compound, symmetry, case, theory, remark, result, measured
CaMg4O5, R-3m, "P substituting for O (site 2 of 3), 6.67% P", GGA-PBE, -, calculated largest spacing between adjacent energy levels near the Fermi level 2.618 eV; calculated HOMO-LUMO gap 0.000 eV, -
Li3BN2, I41/amd, "O substituting for N, 1 in 8", RPBE, doubtful, calculated largest spacing between adjacent energy levels near the Fermi level 1.336 eV, -
alpha-Si3N4, -, "Sb at the Si position (site 2 of 2), on 1 of 12 sublattice sites", GGA-PBEsol, -, calculated largest spacing between adjacent energy levels near the Fermi level 1.584 eV; calculated HOMO-LUMO gap 0.069 eV, "undoped Si3N4 (P31c): optical gap 5.6 eV (powder, diffuse reflectance edge)"
Zn3Al2S6, "R3, rhombohedral", "P at the S position (site 4 of 4), doped with 4.17% phosphorus", GGA-PBEsol, "doubtful: the moment doesn't fit the electron count, so bands are partly filled on this k-mesh", calculated largest spacing between adjacent energy levels near the Fermi level 2.542 eV; calculated HOMO-LUMO gap 0.000 eV, -